Compound & Space group & Case & Method & Remark & Result & lab value \\
\hline
trigonal ordered YAs$_{0.5}$Sb$_{0.5}$ & P3m1, trigonal & at 3 GPa & PBEsol & - & calculated band gap 0.0 eV & - \\
monoclinic Cu$_3$AsS$_3$Se & Cm, monoclinic & - & HSE12s & doubtful & calculated band gap 0.6 eV & - \\
Ag2NiAl4 & R-3m & - & LAK & - & volume per atom 16 A^3/atom & - \\
orthorhombic GaAlTe$_3$ & Cmc2$_1$, orthorhombic & - & LDA & - & conduction-band effective mass 0.25 m_e & - \\
rhombohedral ordered ZnSe$_{0.5}$Te$_{0.5}$ & R3m, rhombohedral & R3m order with 25% unlike pairs & PBEsol & - & volume per atom 25 A^3/atom & - \\
trigonal Au$_7$Ni$_2$ & P$\bar{3}$1m, trigonal & -0.5% uniaxial strain along [1-100] & EAM (force field) & - & volume per atom 16 A^3/atom & - \\
orthorhombic ZnGa$_2$Po$_4$ & Aem2, orthorhombic & - & PBEsol & - & crystallographic density D$_x$ 7.634 g/cm^3; mean nearest-neighbor separation 2.722 Å; unit cell dimension a 8.653 Å; b 8.623 Å; unit-cell parameter c 12.14 Å & - \\
monoclinic Sr$_2$YScCu$_4$Zn$_4$ & C2/m, monoclinic & on the lattice of Sr2YScAu4Zn4 & BLYP & - & calculated band gap 0.0 eV & - \\
rhombohedral PdNi$_6$ & R$\bar{3}$m, rhombohedral & - & MACE-MPA-0 (machine-learned potential) & - & Hill shear modulus 89.45 GPa; Hill-averaged Young's modulus 234.5 GPa; C11 350.1 GPa; C12 152.7 GPa; C13 121.4 GPa; C33 366.8 GPa & - \\
rhombohedral CuGaTi$_2$O$_6$ & R3, rhombohedral & -2.4% biaxial strain in the (10-10) plane & MACE-MPA-0 (machine-learned potential) & - & volume per atom 10 A^3/atom & - \\
BaLa2O4 & Cmcm & +1.5% uniaxial strain along [100] & r2SCAN0 & - & calculated minimum direct band gap 5.112 eV & - \\
tetragonal Mg$_3$LiAg$_2$ & P4/mmm, tetragonal & - & SCAN & - & density of electronic states g(E) within roughly 0.2 eV on either side of the Fermi level 0.299 states/eV per atom & - \\
cubic HfPdRuGa & F$\bar{4}$3m, cubic & - & MACE-MPA-0 (machine-learned potential) & - & lowest ω$_{opt}$(Γ) (< 0 if imaginary) 140.5 cm-1 & - \\
rhombohedral PbAs$_2$S$_4$ & R$\bar{3}$m, rhombohedral & - & r2SCAN+rVV10 & - & crystallographic density D$_x$ 5.285 g/cm^3; mean nearest-neighbor separation 2.623 Å; unit cell dimension a 3.744 Å; unit-cell parameter c 37.68 Å; mean bond length between the As site and its 6 nearest neighbours 2.610 Å & PbAs2S4 (sartorite, P21/c): density = 5.1 g/cm³ (single crystal) \\
rhombohedral Na$_2$MgZnF$_6$ & R3, rhombohedral & - & r2SCAN & - & formation energy per atom -3.1 eV/atom & - \\
HoCo₃B₂ & No. 191 & - & r2SCAN & - & net magnetization 0.8 μ_B/atom & saturation moment per atom = 1.627 μB (magnetization at 4.2 K up to 7 T) \\
tetragonal Re$_3$Pt$_{12}$Cu & P4/mmm, tetragonal & - & PET-OMat-S (machine-learned potential) & - & formation energy per atom 0.0 eV/atom & - \\
rhombohedral Se$_7$O$_6$F$_{30}$ & R$\bar{3}$, rhombohedral & - & rVV10 & - & Hill shear modulus 7.60 GPa; Hill-averaged Young's modulus 19.26 GPa; C11 24.25 GPa; C12 7.56 GPa; C13 5.13 GPa & - \\
monoclinic MnCd$_2$Bi$_3$S$_6$ & C2/m, monoclinic & on the lattice of MnCo2Bi3S6 & PBEsol+DMFT & - & largest paramagnetic-state d-shell local moment at long times 2.789 μB; largest instantaneous d-shell magnetic moment 3.080 μB & - \\
monoclinic C$_{10}$H$_{10}$F$_6$ClN$_2$P & C2/m, monoclinic & +1.5% shear strain between [100] and [010] & rVV10 & doubtful & hole conductivity effective mass (directional harmonic mean) 6.352 m_e & - \\
orthorhombic PdAu$_5$Zn$_4$ & Cmmm, orthorhombic & - & PET-OMat-S (machine-learned potential) & - & formation energy per atom -0.3 eV/atom & - \\
tetragonal AgCu$_2$PS$_4$ & I$\bar{4}$2m, tetragonal & - & PBEsol & - & volume per atom 18 A^3/atom & - \\
Cs3VO4 & Imm2 & - & r2SCAN & - & volume per atom 24 A^3/atom & - \\
orthorhombic GeCPb$_6$ & Cmm2, orthorhombic & - & HSE06 & doubtful & density of electronic states g(E) within roughly 0.2 eV on either side of the Fermi level 0.266 states/eV per atom & - \\
Ni4Ag5 & I4/mmm & on the lattice of Ni4Cu5 & PBEsol & - & density of electronic states g(E) within roughly 0.2 eV on either side of the Fermi level 0.855 states/eV per atom; Hill shear modulus 129.9 GPa; Hill-averaged Young's modulus 357.8 GPa; C11 702.0 GPa; C12 298.7 GPa; C13 447.9 GPa & - \\
orthorhombic SrFeAl$_2$ & Cmcm, orthorhombic & - & MACE-MPA-0 (machine-learned potential) & not the ground state & compression modulus 50 GPa & - \\
PuIr2Si2 & P4/nmm & +0.75% uniaxial strain along [110] & r2SCAN & not the ground state & net magnetization 1.0 μ_B/atom & - \\
monoclinic In$_2$Ga$_2$Al$_2$AsN$_5$ & C2, monoclinic & - & r2SCAN & - & volume per atom 14 A^3/atom & - \\
TiWPt2Al4 & Pmm2 & -1% biaxial strain in the (001) plane & PBEsol & - & density of electronic states g(E) within roughly 0.2 eV on either side of the Fermi level 0.511 states/eV per atom; E(ε) − E(0) 2.780 meV per atom; mean in-plane stress (negative in compression) -3.003 GPa & - \\
CuCNS & P63mc & -4.5% uniaxial strain along [11-20], other dimensions held & HSE06 & - & calculated band gap 3.3 eV & unstrained CuCNS (P63mc): band gap = 3.6 eV \\
TaRuCo2 & I4/mmm & +1.6% biaxial strain in the (001) plane, other dimensions held & LDA (VWN) & - & density of electronic states g(E) within roughly 0.2 eV on either side of the Fermi level 0.943 states/eV per atom; average Fermi velocity 2.711 10⁵ m/s & - \\
Nb2Cr2CN2 & Imm2 & - & PBEsol & doubtful & formation energy per atom -0.6 eV/atom & - \\